DFT results

| formula | symmetry | system | method | volume per atom [Å^3/atom] | experiment |
|---|---|---|---|---|---|
| HgCd3S4 | Amm2, No. 38 | (010) plane strained biaxially by -0.75% | DFT-PBEsol | 26.1 | - |
| LiAgIn2Se4 | Aem2 | - | DFT-PBEsol | 26.7 | - |
| rock-salt TiC | Fm-3m | -0.5% uniaxial strain along [110] | GFN1-xTB (tight binding) | 9.8 | unstrained TiC (Fm-3m): volume = 10.13 Å³/atom (diffraction) |
| GaMnMoC | P-3m1, No. 164 | - | DFT-r2SCAN | 12.3 | - |